## (100)-oriented CoRuV2Ge2 surface [Pmn2_1, orthorhombic], 9.4 Å thick
DFT (r2SCAN) results
work function: 4.70 eV

## SnO2 [P3121], (0001) surface, 8.3 Å film
DFT (PBE) results
ionization energy: 7.36 eV
observed: SnO2 (P42/mnm): ionisation energy = 7.9 eV

## InMn2LiTe4 [I-42m, tetragonal], neutral indium antisite on the manganese site (InMn), 32-atom simulation cell
HSEsol results
remark: doubtful: the step to a band edge, which was taken from another method's bands, may not hold here
calculated gap between filled and empty levels: 0.042 eV

## Pt2Ti2GeSi [R3m, rhombohedral], substitutional scandium impurity at the titanium site (ScTi) (10-fold site), -0.8% (0001) biaxial strain ({111} of the parent cubic lattice), 1 out of 8 replaced
DFT (PBE) results
calculated widest gap near the Fermi level: 0.733 eV
calculated gap between filled and empty levels: 0.000 eV

## Al2Zn [Immm, orthorhombic], substitutional gallium impurity at the aluminum site (GaAl), 1 out of 18
DFT (PBEsol) results
density of states within about 0.4 eV of the Fermi level: 0.346 states/eV per atom

## ZrTiPt2Si2 [Pmn21], Ga substituting for Si (next to 4 Pt, 3 Ti and 2 Zr), 1 in 8
DFT (r2SCAN) results
lattice constant a: 3.867 Å
lattice constant b: 6.511 Å
lattice constant c: 7.488 Å
mean distance from the doped site to its 9 nearest neighbours: 2.662 Å
change in volume per atom: 0.729 %

## boron nitride (BN) [P-6m2, hexagonal], two-dimensional (2D) nanosheet, 5-layer stack
DFT-LDA results
electron affinity: 1.80 eV
observed: BN (cubic, F-43m): electron affinity = -0.3 eV

## VCrAs2 [Pmc21]
DFT (PBEsol) results
formation energy: -0.38 eV per atom

## RuFe [Fd-3m, cubic]
DFT (PBEsol) results
remark: not the ground state
volume: 12.1 Å³ per atom

## elemental manganese (Mn) [Fm-3m, cubic]
MEAM (force field) results
volume: 12.5 Å³ per atom
observed: Mn (I-43m): volume = 12.20 Å³/atom (diffraction)

## Mg6SeSTe4 [Cm]
PET-OMat-S (machine-learned potential) results
shear modulus (Hill average): 32.72 GPa
Young's modulus (Hill average): 80.82 GPa
highest zone-centre vibration of the computed cell: 301.0 cm⁻¹
energy of mixing from Mg3SeTe2 and Mg3STe2 in the C2/m structure: 0.861 meV/atom
Poisson's ratio (Hill average): 0.235
longitudinal speed of sound in a polycrystal: 4.641 km/s

## BiNbCl [P3m1, trigonal], two-dimensional (2D) nanosheet, 2-layer stack
rev-vdW-DF2 results
remark: doubtful
work function: 4.15 eV

## Ge4SnSiN8 [Pm]
DFT (PBEsol) results
mean electronic relative permittivity: 5.255

## Mo3WS5Se3 [Pm, monoclinic], neutral selenium vacancy defect (VSe) (next to 2 Mo and 1 W), 24-atom supercell, elemental reference states
DFT (PBEsol) results
remark: doubtful: it includes the strain energy of another functional's geometry
formation energy: 2.79 eV

## brizziite (sodium metaantimonate), (11-20) surface, 10.7 Å thick
hybrid DFT (HSE06) results
ionization energy: 8.25 eV

## CdI2-type platinum(IV) selenide, two-dimensional (2D) nanosheet, 3-layer stack
rev-vdW-DF2 results
electron affinity: 4.88 eV

## (110)-oriented rock-salt lead monoselenide surface, 13.1 Å thick
DFT (PBE) results
electron affinity: 3.82 eV
observed: PbSe (Fm-3m): electron affinity = 4.2 eV

## Zn2Cd2S3Se [P3m1, trigonal]
DFT-LDA results
calculated widest gap near the Fermi level: 0.567 eV
calculated gap between filled and empty levels: 0.567 eV

## Si3C2Ge [C2221]
HSE03 results
calculated band gap: 0.79 eV

## Ti2TaWN2 [P4mm], (110) surface, 4.3 Å film
DFT (PBE) results
work function: 3.75 eV

## PbTiBa2O6 [P4mm, tetragonal]
DFT (PBE) results
lattice constant a: 5.854 Å
lattice constant c: 4.355 Å
density: 6.962 g/cm³
mean distance to the nearest neighbour: 2.155 Å
mean distance from Ba to its 12 nearest neighbours: 2.984 Å

## ordered Na0.75Li0.25H [Pm-3m, cubic]
DFT (PBE) results
hole mass (harmonic mean over directions): 1.035 m_e
shear modulus (Hill average): 22.36 GPa
Young's modulus (Hill average): 52.00 GPa
highest zone-centre vibration of the computed cell: 911.7 cm⁻¹

## rock-salt magnesium monosulfide [Fm-3m, cubic]
optB88-vdW results
calculated widest gap near the Fermi level: 2.830 eV
calculated gap between filled and empty levels: 2.830 eV

## ordered W0.25Mo0.75N [P-6m2, hexagonal], neutral hydrogen interstitial (H_i), 32-atom simulation cell
DFT (PBE) results
largest shift of a host atom: 0.088 Å

## Al2In2Sb3N [Cmm2]
DFT (r2SCAN) results
formation energy: -0.13 eV per atom

## TaN [P-62m]
SevenNet-0 (machine-learned potential) results
volume: 11.5 Å³ per atom
observed: volume = 11.34 Å³/atom (diffraction)

## NiFeP4 [P2/m, monoclinic]
DFT-LDA results
calculated band gap: 0.00 eV

## Al2In2P3As [Pmm2, orthorhombic], substitutional cadmium impurity at the aluminum site (CdAl) (next to 4 P), 1 out of 8
r²SCAN+D3(BJ) results
remark: doubtful: it includes the strain energy of another functional's geometry
substitution energy: 1.84 eV

## (001)-oriented AlSc2N3 surface [Cmcm, orthorhombic], 6.5 Å thick
LAK results
ionization energy: 3.77 eV

## RbTlSnF6 [P3m1], (11-20) surface, 12.4 Å film
DFT (PBE) results
surface energy: 0.18 J/m²

## CuO [P42/mmc], (101) surface, 10.1 Å film
DFT (PBEsol) results
surface energy: 0.76 J/m²

## BiSbTe3 [R3m, rhombohedral], two-dimensional (2D) nanosheet, 1-layer-thick film
PBE+D3(BJ) results
calculated smallest direct gap: 1.073 eV